1. B4 MgO: PBEsol total (electronic + ionic) dielectric constant 6.0 [experiment: MgO (Fm-3m): static permittivity 9.6 (298 K, dc)]
2. tungsten chromium nitride WCrN (P4/nmm), -1% strain applied along the [110] axis: PET-OMat-S (machine-learned potential) mean atomic volume 10.7 Å³/atom
3. lanthanum cobalt nickel boride LaCoNi$_2$B (Imma): PBE magnetic moment per atom 0.00 μ_B/atom
4. lithium gold bromide LiAuBr$_2$ (R$\bar{3}$m): PBEsol mean atomic volume 21.8 Å³/atom
5. ordered WSe$_{1.5}$Te$_{0.5}$, two-dimensional (2D) nanosheet, in-plane uniaxial ε = +1.5%, ⊥ shortest lattice translation: PBEsol (remark: doubtful) electron affinity 3.80 eV
6. ZnSnSb2 (I-42d), +2.4% biaxial strain in the (001) plane: r2SCAN mean atomic volume 32.4 Å³/atom
7. PbZnSeTe (R3m): PBE lowest zone-centre optic mode frequency (negative when imaginary) 25.43 cm⁻¹, average high-frequency dielectric constant 8.635, long-wavelength index of refraction (isotropic average) 2.939
8. ordered Ge$_{0.25}$Si$_{0.75}$O$_2$ (Immm): PBEsol+D3(BJ) calculated bandgap 3.84 eV
9. MoSTe (R3m): r²SCAN+D3(BJ) mean atomic volume 21.1 Å³/atom
10. Cs$_2$CdSeSO$_6$ (R$\bar{3}$m), R$\bar{3}$m chemical order, 0% hetero-pairs: LAK (remark: doubtful: it includes the strain energy of another functional's geometry) formation energy -1.64 eV per atom
11. HgPSe$_3$ (C2/m): vdW-DF-cx mean atomic volume 25.3 Å³/atom [experiment: HgPSe3 (C2/c): volume 25.06 Å³/atom (diffraction)]
12. Sn$_2$GeTe$_3$ (P$\bar{3}$m1): B3LYP calculated bandgap 0.77 eV
13. strontium magnesium selenide SrMgSe$_2$ (R$\bar{3}$m), -2.25% (0001) biaxial strain, out-of-plane dimension fixed: PBEsol (remark: without LO-TO splitting) maximum zone-center phonon frequency (no LO-TO splitting) 267 cm⁻¹
14. CoAgCuAl (I-4m2): PBE average DOS within approximately ±0.4 eV of the Fermi level 0.862 states/eV per atom, maximum site-projected spin moment 1.043 Bohr magnetons
15. Mo2CrAs (I222): PBE lattice parameter a 4.967 Å, cell parameter along the b axis 9.748 Å, lattice constant c 9.770 Å
16. ordered Na$_{0.5}$Li$_{0.5}$CrF$_4$ (Immm), (100) plane strained biaxially by +0.8%: MACE-MPA-0 (machine-learned potential) mean atomic volume 13.0 Å³/atom
17. Al$_6$PAs$_2$Sb$_3$ (P3m1), +2.25% (0001) biaxial strain, out-of-plane dimension fixed: PBEsol mean nearest-neighbor separation 2.540 Å, shortest As nearest-neighbour distance 2.481 Å, longest As bond length in the first coordination shell 2.568 Å
18. lonsdaleite Si: MACE-MPA-0 (machine-learned potential) Voigt–Reuss–Hill shear modulus 53.12 GPa, modulus of elasticity (Hill average) 132.3 GPa, stiffness matrix element C11 158.6 GPa, stiffness matrix element C12 58.15 GPa, stiffness matrix element C13 32.42 GPa, stiffness matrix element C33 216.9 GPa [experiment: Si (Fd-3m): shear modulus 65.97 GPa (298 K), Young's modulus 160 GPa (300 K, nominal value)]
19. manganese bromide MnBr$_2$ (C2/m): LDA maximum site-projected spin moment 4.233 Bohr magnetons [experiment: MnBr2 (trigonal, P-3m1): ordered moment 5 μB (for Mn, 1.35 K)]
20. 6H-CdI$_2$ (P$\bar{3}$m1), (0001) plane strained biaxially by -3%: PBE+D3(BJ) lattice parameter a 4.114 Å, lattice constant c 20.97 Å, calculated density 5.937 g/cc, mean nearest-neighbor separation 2.972 Å, shortest Cd nearest-neighbour distance 2.972 Å, longest Cd bond length in the first coordination shell 2.972 Å [experiment: unstrained CdI2 (P-3m1 polytype with c = 20.52 A): a = 4.24, c = 20.52 Å; unstrained CdI2 (α, hexagonal): density 5.67 g/cm³ (303 K)]
21. ZrSiTe (P4/nmm): r2SCAN (remark: doubtful: it relaxed to a cell whose proportions differ from the given one's by over 8%) calculated bandgap 0.00 eV
22. Ag$_2$FBr (Amm2), under 4 GPa: PBEsol average DOS within approximately ±0.2 eV of the Fermi level 0.050 states/eV per atom
23. lead tin titanium oxide Pb$_2$SnTiO$_6$ (Pmm2): LDA (remark: doubtful) electron effective mass m* 0.73 m_0
24. gallium vanadium nitride Ga$_3$V$_3$N$_8$ (P$\bar{6}$), -1.6% strain applied along the [11$\bar{2}$0] axis: MACE-MPA-0 (machine-learned potential) E$_{strained}$ − E$_{unstrained}$ 0.553 meV/atom, σ$_{uniaxial}$ (tensile > 0) -0.841 GPa
25. tin cadmium sulfide SnCdS$_2$ (Cm): PBE+D3(BJ) formation energy -0.53 eV per atom
26. bütschliite K$_2$CaC$_2$O$_6$, +4.5% strain applied along the [1$\bar{1}$00] axis: GLLB-SC electron effective mass m* 1.60 m_0
27. barium gallium zirconium oxide BaGa$_2$ZrO$_6$ (P4/mmm): r2SCAN formation energy -2.50 eV per atom
28. wurtzite SiC, (11$\bar{2}$0) plane strained biaxially by -1%: MACE-MPA-0 (machine-learned potential) E$_{strained}$ − E$_{unstrained}$ 3.566 meV/atom, average in-plane stress (tensile positive) -5.469 GPa
29. ordered Zr$_{0.25}$Ti$_{0.75}$O$_2$ (Cm), (100) plane strained biaxially by +1.6%: LDA mean atomic volume 12.4 Å³/atom
30. GaAl$_5$P$_5$As (Cm): GFN1-xTB (tight binding) mean atomic volume 21.6 Å³/atom
31. MnGeO$_3$ ilmenite, -2.4% strain applied along the [0001] axis: LDA maximum site-projected spin moment 4.331 Bohr magnetons [experiment: unstrained MnGeO3 (R-3): ordered moment 4.6 μB (for Mn, 4.2 K, time-of-flight neutron powder diffraction)]
32. Ga4Al2P5As (Pmm2), -1% uniaxial strain along [010]: PBEsol lattice parameter a 3.880 Å, cell parameter along the b axis 3.841 Å, lattice constant c 16.52 Å, calculated density 3.795 g/cc, mean nearest-neighbor separation 2.363 Å, shortest Ga nearest-neighbour distance 2.354 Å